First-principles data

Q: What does PBEsol+D3(BJ) give for As<sub>4</sub>Te<sub>5</sub> (space group P2<sub>1</sub>/m) (remark: doubtful: it includes the strain energy of another functional's geometry)?
A: The formation energy is 0.23 eV per atom.

Task: estimate the r²SCAN result for Ca<sub>4</sub>GeSe<sub>5</sub> (space group I4).
Answer: volume 25.8 Å³ per atom

Q: What does r2SCAN+SOC give for MoCs<sub>2</sub>OF<sub>5</sub> (space group I4mm) (under biaxial strain of -3.6% in the (001) plane)?
A: The largest spin moment on one atom is 0.886 μB and the largest orbital moment on one atom, in size is 0.046 μB.

Q: What does TPSS give for InPd<sub>3</sub> (space group Pm-3m)?
A: The volume is 16.0 Å³ per atom.

Task: estimate the PBEsol result for BaO (space group P63/m) (remark: without LO-TO splitting).
Answer: highest zone-center phonon frequency 402 cm⁻¹
In the lab, BaO (Fm-3m) shows a highest zone-centre phonon of 146 cm⁻¹ (infrared TO mode).

Task: estimate the r²SCAN result for MgSiN<sub>2</sub> (space group R-3m) (remark: doubtful: the gap is so narrow that the bands may be crossed or inverted).
Answer: calculated band gap 0.12 eV
Measurements on MgSiN2 (Pna21) find a band gap of 5.6 eV (X-ray emission and absorption).

Task: estimate the PBEsol result for Be<sub>4</sub>TeO<sub>3</sub> (space group P-43m) (remark: doubtful: the cell and its end members may not have kept one structure).
Answer: energy of mixing from BeTe and BeO in the F-43m structure 728.5 meV/atom

Q: What does mBEEF give for ZrYTe (space group P4/nmm)?
A: The density of states within about 0.2 eV of the Fermi level is 0.484 states/eV per atom.